DFT results

With r²SCAN, we obtain for Sc4Ru7Ge6 (Im-3m) a lattice constant a of 8.110 Å.
Calculations on polar orthorhombic (Pca21) HfO2 with Ce on 12.5% of the cation sites (zero external stress, random alloy modelled by one Hf28Ce4O64 SQS) with r2SCAN+rVV10 yield a lattice constant a of 5.272 Å, a lattice constant b of 5.073 Å and a lattice constant c of 5.105 Å.
Calculations on wurtzite-structure GaN containing 25 at.% zinc and 25 at.% titanium relative to total cations (zero external stress, random alloy modelled by one Ga24Zn12Ti12N48 SQS) with HSE (remark: not checked against measurements) yield a lattice constant a of 3.233 Å and a lattice constant c of 5.190 Å.
Calculations on GaN:Sc (16.7 cat%), layered hexagonal structure with the layers fixed flat (-2% biaxial strain relative to the wurtzite phase's (0001) plane, one Ga40Sc8N48 SQS cell) with r2SCAN+rVV10 (remark: not checked against measurements) yield a lattice constant a of 3.170 Å and a lattice constant c of 5.278 Å.
With LDA, we obtain for silicon-doped wurtzite AlN (6.25% of the cation sites) with 2.08% compensating cation vacancies ((0001) film, -1% biaxial strain, one Al44Si3N48 SQS) (remark: not checked against measurements) a lattice constant a of 3.049 Å and a lattice constant c of 4.966 Å.
In the lab, ZrNi2 (Fd-3m) shows a = 6.902 Å (polycrystal, powder XRD). Calculations on cubic Laves phase ZrNi2 with r²SCAN (remark: the lattice has imaginary phonons at 295 K in one or more functionals) yield a lattice constant a of 6.913 Å.
As measured, MoP (P-6m2) has a = 3.23, c = 3.207 Å (WC type, hexagonal). Calculations on hexagonal MoP (molybdenum phosphide) (P-6m2) with GGA-PBEsol yield a lattice constant a of 3.2068 Å and a lattice constant c of 3.1735 Å.
With LDA, we obtain for perovskite CaTiO3 ((001) film clamped to the lattice of SrMoO3, space group Pmn21, pseudocubic axes a ≤ b) (remark: not checked against measurements) a lattice constant a of 3.919 Å, a lattice constant b of 3.919 Å, a lattice constant c of 3.675 Å, a volume per formula unit of 56.44 Å³ and a mean bond angle at the anions that join octahedra of 152.6 degrees.
In experiments on ZrAs (Fm-3m), a = 5.434 Å (B1). Calculations on ZrAs (Fm-3m) with r²SCAN (remark: the lattice has imaginary phonons at 295 K in one or more functionals) yield a lattice constant a of 5.459 Å.
When CaGa4 (I4/mmm) is measured, a = 4.365, c = 10.65 Å (BaAl4 type). With r²SCAN, we obtain for tetragonal CaGa4 (I4/mmm) a lattice constant a of 4.325 Å and a lattice constant c of 10.620 Å.
With GGA-PBEsol, we obtain for silicon-doped wurtzite AlN (12.5% of the cation sites) with 4.17% compensating cation vacancies (zero external stress, random alloy modelled by one Al40Si6N48 SQS) (remark: not checked against measurements) a lattice constant a of 3.097 Å and a lattice constant c of 4.955 Å.
With r2SCAN+rVV10, we obtain for polar orthorhombic ZrO2 (space group Pca2_1) with 3.12% of the cations replaced by Sc and 1.56% of the anions replaced by Cl (zero external stress, random alloy modelled by one Zr31ScO63Cl SQS) (remark: not checked against measurements) a lattice constant a of 5.284 Å, a lattice constant b of 5.073 Å and a lattice constant c of 5.093 Å.